Computed values

| Crystal | Space group | System | Method | Remark | Result | experimental value |
|---|---|---|---|---|---|---|
| SrPbW2O8 | I-4 | on the lattice of BaSrW2O8 | TPSS | - | conduction-band effective mass 1.36 mₑ | - |
| Hf₄ZrS₆Se₄ | P3m1 | at 1 GPa | rev-vdW-DF2 | - | mean atomic volume 22.5 A^3/atom | - |
| 27H-SiC | - | -0.5% uniaxial strain along [11-20] | GFN1-xTB (tight binding) | - | calculated bandgap 2.24 eV | unstrained SiC (phase not stated): band gap = 3.25 eV |
| Sm₄SbSe₃ | I4/mmm | - | HSE06 hybrid DFT | doubtful: the cells may be in different spin or electronic states, so their differences needn't come from the stated change | total magnetic moment per atom 2.86 μ_B/atom | - |
| La₄BiAs₂Te | P2/m | - | r2SCAN meta-GGA | - | mean atomic volume 32.5 A^3/atom | - |
| InGaB₂As₄ | P1 | on the lattice of InGaB2P4 | r2SCAN meta-GGA | doubtful: the result may have an error that comes from the set-up or the analysis | average distance from the As site to its first coordination shell 2.170 Å | - |
| C₁₀H₄Cl₅NO₂S | P-1 | -2% uniaxial strain along [001] | BEEF-vdW | doubtful | harmonic mean of the directional hole effective masses 4.738 mₑ | - |
| V₅RhIn₂ | P-4m2 | - | DFT-LDA | - | density of states N(E) averaged over approximately EF ± 0.2 eV 0.833 states/eV per atom | - |
| SrMnWO₆ | P312 | - | SevenNet-l3i5 (machine-learned potential) | - | elastic stiffness constant C44 32.46 GPa; VRH Poisson's ratio 0.310; isotropic aggregate VP 5.071 km/s; transverse sound velocity vt of the polycrystalline aggregate 2.663 km/s; θD^el 368.8 K | - |
| MnRh2WO8 | Cmmm | -3.6% biaxial strain in the (100) plane, other dimensions held | PBEsol+DMFT | - | maximum dynamically screened moment of a d shell in the paramagnetic state 2.925 Bohr magnetons; maximum short-time (τ = 0) d-shell moment 3.111 Bohr magnetons | - |
| BaWO₄ | I4₁/amd | - | GW (G₀W₀@r2SCAN) | - | calculated bandgap 7.09 eV | - |
| La₄AgO₇ | C2/m | - | BEEF-vdW | - | density of states N(E) averaged over approximately EF ± 0.4 eV 0.061 states/eV per atom | - |
| ZrTiO₄ | I-4m2 | - | DFT-LDA | - | calculated Eg^dir 2.496 eV | ZrTiO4 (alloy, Pbcn): band gap = 3.65 eV (diffuse reflectance at room temperature) |
| C4H8N2O3 | P21 | at 3 GPa | DD-r2SCANH | - | calculated bandgap 8.09 eV | C4H8N2O3 (P21) at ambient pressure: optical gap = 4.95 eV (powder, 300 K, optical absorption onset) |
| B₃AlP₃As | Pmm2 | - | GFN1-xTB (tight binding) | - | Hill-averaged shear modulus GH 75.10 GPa; polycrystalline Young's modulus (Hill) 188.2 GPa; VRH Poisson's ratio 0.253; Vickers hardness HV from an empirical formula 11.34 GPa; isotropic aggregate VP 8.295 km/s; transverse sound velocity vt of the polycrystalline aggregate 4.770 km/s | - |
| Cd₃Be₃Se₂Te₄ | Cm | - | MACE-MPA-0 (machine-learned potential) | - | K0 51 GPa | - |
| Au₅Pt | P-62m | - | EAM (force field) | - | Hill-averaged shear modulus GH 29.28 GPa; polycrystalline Young's modulus (Hill) 83.00 GPa; elastic stiffness constant C11 210.1 GPa; elastic stiffness constant C12 154.9 GPa; elastic stiffness constant C13 133.2 GPa; elastic stiffness constant C33 240.0 GPa | - |
| BaSb | P-6m2 | - | AFQMC | - | cohesive energy 3.520 eV per atom | - |
| Sn₃S₂Te₄ | P3m1 | - | DFT-LDA | doubtful: it includes the strain energy of another functional's geometry | ΔEf -0.15 eV per atom | - |
| TlGaF₆ | R-3 | - | GLLB-SC | - | conduction-band effective mass 0.66 mₑ | - |
| C₂₆H₂₆Br₂N₂O₃ | P-1 | - | rVV10 | - | calculated density 1.583 g/cm^3; mean NN distance 1.192 Å; lattice parameter a 8.445 Å; lattice parameter b 12.78 Å; cell length c 12.88 Å; avg. NN distance at the O site (2 neighbors) 1.385 Å | - |
| AuAgS₄ | P2/c | - | HSE06 hybrid DFT | - | lattice parameter a 8.042 Å; lattice parameter b 4.387 Å; cell length c 8.562 Å; calculated density 5.610 g/cm^3; mean NN distance 2.182 Å; cell angle beta (conventional cell) 121.9 ° | - |
| Cr4Mn3Ru | Pmmm | - | GGA-PBEsol | - | mean atomic volume 11.2 A^3/atom | - |
| Nb₂Ru₃ | I4/mmm | - | PET-OMat-S (machine-learned potential) | - | ΔEf -0.09 eV per atom | - |